Computed values

tetragonal NiAuIn₄ (P4/mmm), (0 0 1)-oriented surface, treated as non-magnetic; r²SCAN; work function Φ: 4.4 eV
orthorhombic Sr₂CaRh (Cmcm); LDA; compression modulus: 25 GPa
tetragonal Ta₄W (I4/m), (2 1 0)-oriented surface; r2SCAN+rVV10; γ_surf: 3.1 J m-2
orthorhombic WP; r²SCAN; compression modulus: 230 GPa
pyrite-type RhO₂; r²SCAN; net spin moment: 0.3 μB per atom
tetragonal Cr₂B; G0W0 from r2SCAN; inelastic lifetime τ of 2 eV electrons in the G0W0 approximation: 4.0 fs; λ_IMFP of electrons at an energy of 2 eV (G0W0): 0.8 nm; λ_IMFP of electrons at an energy of 5 eV (G0W0): 0.5 nm; G0W0 hole lifetime at 2 eV: 5.6 fs; G0W0 hole inelastic mean free path at 2 eV: 1.5 nm
Mn5Ge (Cmmm); r²SCAN; volumetric mass density: 6.52 g/cm^3; energy above the convex hull of competing phases: 23 meV/atom; E_coh: 3.42 eV per atom; electronic density of states at the Fermi level N(EF): 0.56 per eV per atom
Sc3Si2 (P4/mbm); r2SCAN+rVV10 (remark: the magnetic order is undecided); maximum local magnetic moment: 0.14 μ_B; magnetization: 0.07 T; Fermi-level spin polarization magnitude: 7 %; energy gain of the FM state over the most stable alternative spin configuration: 2 meV per magnetic atom
rhombohedral AlAsO₃ (R3̄); r2SCAN0; average volume per atom: 13 Å3/atom
rhombohedral Pr₆IrO₁₂ (R3̄); Meep, on r2SCAN with the gap of HSE06; 193 nm extinction ratio as a wire-grid polarizer: 21.3 dB; wire grid polarizer transmission (193 nm): 28 %
trigonal CdIn₂Se₄ (P3̄m1); HSE06+D3; average volume per atom: 27 Å3/atom
hafnon (HfSiO₄); HSE; BTE-calculated a-axis lattice thermal conductivity κL at T = 300 K at the HSE06 level: 18.85 W m⁻¹ K⁻¹; κL along b at 300 K (BTE, HSE06): 18.85 W m⁻¹ K⁻¹; lattice thermal conductivity along the c axis at 300 K (BTE, HSE06): 22.22 W m⁻¹ K⁻¹; phonon mean-free-path at a normalised accumulated thermal conductivity of 0.5 at 300 K (Peierls–Boltzmann equation, HSE06): 82.6 nm; κL,avg (300 K, isotopically pure, BTE, HSE06): 20.11 W m⁻¹ K⁻¹; four-phonon scattering fraction for heat-carrying phonons at 300 K (BTE, HSE06): 3.2 %; vs measured: thermal conductivity 13.3 W/(m K) (polycrystal, 97.6% dense, 303 K, laser flash and hot disk), thermal conductivity 11 W/(m K) (polycrystal, 295 K)
rhombohedral Cs₄BaV₆O₁₈ (R3c); Meep, on r2SCAN+U with the gap of HSE06; 365 nm extinction ratio as a wire-grid polarizer: 0.0 dB; wire grid polarizer transmission (365 nm): 96 %
monoclinic CaGeTe₂ (Pm); AMSET (on HSE06's bands); μn (photodiode): 144.4 cm2/V·s; hole drift mobility in the photodiode: 103.4 cm2/V·s
Mn5As4 (Cmc21), (130) surface; r²SCAN; γ_surf: 0.9 J m-2
rhombohedral MgScAlO₄ (R3m); HSE; E_form: -3.2 eV per atom
rhombohedral ScWC₂ (R3̄m); Eliashberg theory (on r2SCAN's linear response, with PBEsol's spin-orbit correction); ξ0 (clean limit, r2SCAN + any SOC correction): 13 nm; λ × mean-squared phonon energy from r2SCAN (SOC correction included, if any): 1704 meV²; ω_log: 12.9 meV
monoclinic S₂N₂ (P2₁/c); rev-vdW-DF2; volumetric mass density: 2.35 g/cm^3; energy above the convex hull of competing phases: 674 meV/atom; vs measured: density 2.22 g/cm³ (288 K)
CsCl-type DyCd, (2 1 1)-oriented surface; r²SCAN; work function Φ: 3.4 eV
monoclinic Cd₃Se₂S (Cc); DD-r2SCANH with spin-orbit coupling; calculated electronic band gap: 2.0 eV
cubic CaY₆Te₈ (Fm3̄m); r2SCAN+rVV10, harmonic; softest optical mode frequency at the Γ point (r2SCAN, negative for an unstable mode): 47 cm⁻¹; maximum Γ-point phonon frequency ω_max (r²SCAN, no non-analytic term correction): 195 cm⁻¹; softest cell-doubling zone-boundary phonon in r2SCAN (imaginary frequencies given as negative): 40 cm⁻¹; wavenumber of the largest imaginary mode at the r²SCAN level (written as negative, 0 if absent): 0 cm⁻¹; r²SCAN maximum phonon frequency ω_max: 196 cm⁻¹; phonon DOS centroid (r2SCAN): 116 cm⁻¹
monoclinic Ga₂Si₂O₇ (P2₁/c); r²SCAN; optical permittivity ε_opt: 3.04; lowest optic-mode frequency ω_opt,min: 101 cm⁻¹; wavenumber of the highest vibrational mode at the Brillouin zone center with TO–LO splitting: 1235 cm⁻¹
ScPdZn (Cmcm), (011) surface; r²SCAN; γ_surf: 1.4 J m-2
tetragonal Bi₂O₂Te (I4/mmm), gap: own, wavelength: 365, period: 100, width: 30, height: 150; Meep, on r2SCAN; 365 nm extinction ratio as a wire-grid polarizer: 41.3 dB; wire grid polarizer transmission (365 nm): 62 %